Computed values

crystal; symmetry; case; method; remark; result; lab value
BaAg2As2; I4/mmm; -; DFT-PBEsol; -; calculated band gap 0.00 eV; -
InGa2AlP3Sb; Cm; -; DFT-HSE06; -; formation energy per atom -0.38 eV per atom; -
ordered Li2SnSe1.5S0.5Te; P1; -; DFT-PBEsol; -; "mass per unit volume 4.111 g/cm3; mean distance to the closest neighbouring atom 2.503 Å; lattice parameter a 6.994 Å; b-axis length 7.225 Å; unit-cell parameter c 7.250 Å"; -
CaCu; Pm-3m; -; DFT-r2SCAN; without LO-TO splitting; maximum zone-center phonon frequency (no LO-TO splitting) 164 1/cm; -
TaSi3CGe3; R3m; -; DFT-r2SCAN; without LO-TO splitting; maximum zone-center phonon frequency (no LO-TO splitting) 610 1/cm; -
Hf2PbC; P63/mmc; -; DFT-r2SCAN; -; "mass per unit volume 13.33 g/cm3; mean distance to the closest neighbouring atom 2.495 Å; lattice parameter a 3.370 Å; unit-cell parameter c 14.59 Å; mean Pb-site bond distance (CN = 12) 3.251 Å"; a = 3.358 Å (powder)
InAu2AsTe4; P1; -; HLE17; -; conduction-band effective mass 0.36 m₀; -
GaAl2P2As; I-4m2; +1.5% biaxial strain in the (001) plane; PBEsol+D3(BJ); -; "strain energy Es 3.469 meV atom⁻¹; average in-plane stress (σxx + σyy)/2 (tensile > 0) 1.779 GPa"; -
NaLi2Bi; R3m; -; DFT-r2SCAN; -; conduction-band effective mass 0.10 m₀; -
NaTaF6; P42/mcm; -; DFT-PBEsol; -; formation energy per atom -3.21 eV per atom; -
LuNi; Pm-3m; -; DFT (LDA); -; calculated band gap 0.00 eV; -
VWIrPt; Pmmm; -; MS0; -; calculated band gap 0.00 eV; -
LuSc3Hf2C4; C2; -; DFT-PBEsol; -; "longitudinal sound speed in the polycrystalline material 5.863 km s⁻¹; isotropic aggregate VS 3.552 km s⁻¹; elastic Debye temperature θD 471.1 K"; -
RaAgSF; P4/nmm; -; SCAN; -; volume 22.1 Å^3/atom; -
ordered Al0.5Ga0.5Se; Cm; -; HSE06+D3(BJ); -; "calculated minimum direct band gap 2.386 eV; hole effective mass mh* harmonically averaged over directions 0.774 m₀; G_VRH 19.00 GPa; Young's modulus E in the Hill approximation 47.73 GPa; ν_VRH 0.256"; -
ordered Mg0.75Zn0.25S; I-42m; lattice fixed to that of Mg3ZnSe4; DFT-PBEsol; -; ε(0) 9.0; -